DFT results

Crystal	Space group	System	measured	Theory	Remark	Result
1T-PdSe$_2$	-	uniaxially strained by +2% along [1$\bar{1}$00]	unstrained PdSe2 (Pbca): volume 21.20 Å³/atom (diffraction)	HSEsol	-	volume 19.2 Å³ per atom
C$_{10}$H$_8$N$_2$	P2$_1$/c	-	-	HSE06+D3	-	theoretical smallest direct gap 4.225 eV
BiCa$_4$Se$_2$Cl	I4/mmm	-	-	PBEsol	-	energy of formation -1.71 eV per atom
Hf3ZrFe4	P4/mmm	+2.25% shear strain between [110] and [001]	-	MS-PBEl	-	theoretical band gap 0.00 eV
CoNi2Sn3	P-3m1	on the lattice of CoNi2Al3	-	AM05	-	density of states within about 0.2 eV of the Fermi level 0.258 states/eV per atom
Ca4Pt4Si3Ge	R3	-	-	LDA	-	density of states within about 0.4 eV of the Fermi level 0.291 states/eV per atom
BiFeO$_4$	I4$_1$/a	6 GPa	-	PBEsol+DMFT	-	largest lasting moment of a d shell in the paramagnet 3.227 μB; largest instantaneous moment of a d shell 3.475 μB
FeCoYGe$_2$	I$\bar{4}$m2	-	-	r2SCAN	-	energy of formation -0.46 eV per atom
Co$_8$Ge	I4/mmm	-	-	PET-OMat-S (machine-learned potential)	-	volume 11.1 Å³ per atom
GaAlO$_3$	C2/c	-1.6% isotropic strain within the (001) plane	-	SOGGA	-	hole mass (harmonic mean over directions) 1.946 m_e
Co2Cu3NiAl6	Pm	-	-	LDA	doubtful: it includes the strain energy of another functional's geometry	energy of formation -0.48 eV per atom
NbOBr3	Aem2	on the lattice of VOBr3	-	rev-vdW-DF2	-	hole mass (harmonic mean over directions) 2.050 m_e